{"compound": "B1 ZnO", "experiment": "ZnO (P63mc): volume = 11.90 Å³/atom (293 K, diffraction)", "method": "revPBE", "average volume per atom [A^3/atom]": 10}
{"compound": "ZnAl₂O₄ spinel", "experiment": "volume = 9.46 Å³/atom (diffraction)", "method": "RPBE", "average volume per atom [A^3/atom]": 10}
{"compound": "zircon-type CaCrO₄", "experiment": "volume = 13.89 Å³/atom (diffraction)", "method": "PET-OMAD-S (machine-learned potential)", "average volume per atom [A^3/atom]": 13}
{"compound": "monoclinic Sc₅InN₆", "space_group": "C2/m, No. 12", "method": "PET-MAD-S 1.6 (machine-learned potential)", "average volume per atom [A^3/atom]": 12}
{"compound": "monoclinic SiSSe", "space_group": "Pc, No. 7", "method": "LDA", "average volume per atom [A^3/atom]": 23}
{"compound": "orthorhombic Pb₃CdSn₂Se₆", "space_group": "Cmmm, No. 65", "method": "GGA-PBEsol", "average volume per atom [A^3/atom]": 27}
{"compound": "hexagonal CaFCl", "space_group": "P6₃/mmc, No. 194", "experiment": "CaFCl (P4/nmm): volume = 17.23 Å³/atom (diffraction)", "method": "r²SCAN", "average volume per atom [A^3/atom]": 18}
{"compound": "rhombohedral Pt₄Al₃Ge", "space_group": "R3, No. 146", "method": "MACE-MPA-0 (machine-learned potential)", "average volume per atom [A^3/atom]": 15}